crystal	symmetry	case	theory	calculated bandgap [eV]	measured
ZrHfO4	P-4m2	on the lattice of ZrTiO4	GW (G0W0 from PBEsol)	6.02	-
trigonal Bi₃GeSbTe₇	P3m1, no. 156	biaxially strained by -3% in the (0001) plane	r²SCAN	0.34	-
wurtzite aluminum monophosphide	P6₃mc, no. 186	at the lattice parameters of GaP	PBE	1.96	unstrained AlP (F-43m): band gap = 2.45 eV (300 K, indirect absorption edge)
BaPbHf2O6	P4/mmm	at 2.5 GPa	HSE06@PBE	4.90	-
ilmenite cadmium metastannate	R3̄, no. 148	-	HSE06@PBE	2.68	band gap = 3.07 eV (ilmenite)
tetragonal BiSbTl₂	P4/mmm, no. 123	at 6 GPa	LDA	0.00	-
orthorhombic B₂Ga₂N₃P	Pmm2, no. 25	-	HSE06@PBE	2.29	-
ZrCuSiAs-type AsLaMnO	P4/nmm, no. 129	at 4 GPa	HSE06	1.71	AsLaMnO (tetragonal, P4/nmm) at ambient pressure: band gap = 1.07 eV (ceramic, DC resistivity)
orthorhombic Cu₂LiNaSe₂	Immm, no. 71	-	PBE0	2.59	-
hexagonal C₂SiSn	P6₃mc, no. 186	-	PBEsol	1.02	-
rocksalt copper monochloride	-	-	HSE06	1.67	CuCl (F-43m): band gap = 3.39 eV (2 K)
hexagonal InSe₂Ta	P6̄m2, no. 187	+4.5% [0001]/[11̄00] shear strain	PBEsol	0.00	-
tetragonal BrClK₂	P4mm, no. 99	-	HSEsol	5.08	-
trigonal Ge₂SbScTe₅	P3m1, no. 156	under uniaxial strain of +1% in the [11̄00] direction	HSE06	0.60	-
orthorhombic MgO₂Zn	Pmn2₁, no. 31	biaxially strained by -1% in the (001) plane	PBE	1.79	Mg0.5Zn0.5O (alloy): band gap = 4.5 eV (film)
AgInTe2	R-3m	-	PBE	0.00	AgInTe2 (I-42d): band gap = 1.03 eV